Calculated properties

1. Al$_2$RhRu (space group P4/mmm): SevenNet-0 (machine-learned potential) B$_0$ 202 GPa
2. Bi$_2$AlGa (space group P3m1), (11$\bar{2}$0) facet, 11.2 Å thick: r²SCAN E$_{surf}$ 0.38 J/m^2
3. GaInPAs (space group P3m1), neutral Ga$_{\mathrm{In}}$ defect, supercell of 36 atoms: HSEsol calculated maximum gap around the Fermi energy 0.757 eV, calculated HOMO-LUMO energy gap ΔE$_{HL}$ 0.757 eV
4. TlNaGeF$_6$ (space group F$\bar{4}$3m), (110) facet, 8.8 Å thick: LDA conduction band minimum below the vacuum level 2.82 eV
5. BiSbO$_2$Br$_2$, freestanding sheet: LDA conduction band minimum below the vacuum level 5.29 eV
6. WMoN2 (space group P3m1): PBE+rVV10L density of states within about 0.4 eV of the Fermi energy 0.690 states/eV per atom
7. ZnCdSe$_2$ (space group R3m), (11$\bar{2}$0) facet, 4.1 Å thick: LDA conduction band minimum below the vacuum level 3.90 eV
8. Zr4CN3 (space group C2/m), (010) surface, 8.1 Å film: r²SCAN density of states within about 0.2 eV of the Fermi energy 0.395 states/eV per atom
9. rock-salt TiN: GGA-PBEsol formation energy -1.91 eV per atom [measured: formation enthalpy -1.752 eV/atom (298 K)]
10. TiHfC$_2$ (space group P4/mmm): GGA-PBEsol a-axis lattice constant 3.164 Å, c-axis length 4.459 Å
11. GaInAsSb (space group R3m), Se substituting for As, 1 in 7: rev-vdW-DF2 density of states within about 0.4 eV of the Fermi energy 0.166 states/eV per atom
12. Al$_2$GaAsSb$_2$ (space group P3m1), (11$\bar{2}$0) facet, 8.6 Å thick: GGA-PBE valence band maximum below the vacuum level 4.87 eV
13. SiC$_2$ (space group P$\bar{3}$m1), (10$\bar{1}$1) facet, 11.9 Å thick: rev-vdW-DF2 electron work function 4.64 eV
14. MoWVSi$_6$ (space group Fmm2), (100) facet, 6.7 Å thick: GGA-PBEsol average nearest-neighbor distance 2.519 Å, separation of the film's two opposite outermost atomic planes 4.566 Å, closest atom–atom distance 2.487 Å
15. Hf2ZrC2N (space group P2/m): PW91 density of states within about 0.4 eV of the Fermi energy 0.191 states/eV per atom
16. TaWS4 (space group P-6m2), Nb substituting for Ta, 1 in 4: r2SCAN+D3(BJ) a-axis lattice constant 3.247 Å, c-axis length 12.28 Å, mean dopant–neighbour distance over the 6 closest atoms 2.453 Å, ΔV$_{atom}$/V$_{atom}$ -0.042 %
17. MoWS$_4$ (space group Pmma): PBE+D3(BJ) volume 17.3 Å3/atom
18. IrTi$_3$Hf$_4$Si$_8$ (space group Pm), neutral Vac$_{\mathrm{Si}}$ defect (site 6 of 8), 32-atom host supercell, chemical potentials taken from the elemental phases: r²SCAN ΔE$_f$ 1.36 eV
19. NaBS2 (space group P21/c), (110) surface, 8.5 Å film: GGA-PBEsol valence band maximum below the vacuum level 5.10 eV
20. InScGa$_2$O$_6$ (space group R3): MACE-MPA-0+D3(BJ) (machine-learned potential) formation energy -2.40 eV per atom
21. α′-Ag3In (space group Pm-3m), neutral Ag vacancy, 32-atom cell, Ag-rich: PBE+D3(BJ) (remark: doubtful: it includes the strain energy of another functional's geometry) ΔE$_f$ 0.93 eV
22. wurtzite AlAs, neutral Al$_{\mathrm{i}}$ defect, 36-atom supercell, As-rich conditions: r²SCAN (remark: doubtful: it includes the strain energy of another functional's geometry) ΔE$_f$ 4.98 eV
23. rock-salt CaSe (space group Fm$\bar{3}$m), (110) facet, 8.4 Å thick: GGA-PBE conduction band minimum below the vacuum level 2.42 eV [measured: CaSe (Fm-3m): electron affinity 2.32 eV (temperature dependence of conductivity and thermionic emission)]
24. Mo$_2$ZrO$_8$ (space group P$\bar{3}$m1), freestanding sheet, 2 ML: PBE+D3(BJ) cleaving energy 0.48 J/m^2
25. NiFe$_2$ (space group P$\bar{3}$m1), (10$\bar{1}$1) facet, 4.0 Å thick: GGA-PBEsol density of states within about 0.2 eV of the Fermi energy 1.090 states/eV per atom, spin polarization near E$_F$ -69.85 %, largest atomic spin magnetic moment 2.722 Bohr magnetons
26. BiZn (space group Pbca), (010) facet, 7.9 Å thick: GGA-PBEsol E$_{surf}$ 0.16 J/m^2
27. rock-salt YSb, (001) facet, 18.6 Å thick: revPBE (remark: doubtful: it includes the strain energy of another functional's geometry) E$_{surf}$ 0.46 J/m^2
28. M'-TaYO$_4$, (010) facet, 11.1 Å thick: r2SCAN+D3(BJ) conduction band minimum below the vacuum level 3.18 eV
29. Ta2VSi6 (space group C222), (001) surface, 6.5 Å film: GGA-PBE density of states within about 0.2 eV of the Fermi energy 0.929 states/eV per atom
30. Zr$_2$AsP$_3$S$_{12}$ (space group Pm): GGA-PBE density 2.586 g/cc, average nearest-neighbor distance 2.125 Å, a-axis lattice constant 6.911 Å, unit cell dimension b 9.560 Å, c-axis length 7.148 Å, angle between the a and c axes of the conventional cell 91.91 deg
31. AlSb, film, in (110) orientation,, approx. thickness 9 Å, As instead of the outermost Sb: r²SCAN conduction band minimum below the vacuum level 4.07 eV
32. InPbAl4 (space group P2/m): GGA-PBE density 5.472 g/cc, average nearest-neighbor distance 2.915 Å, mean nearest-neighbour (NN) distance of indium for a coordination number of 12 3.179 Å, mean nearest-neighbour (NN) distance of lead for a coordination number of 12 3.226 Å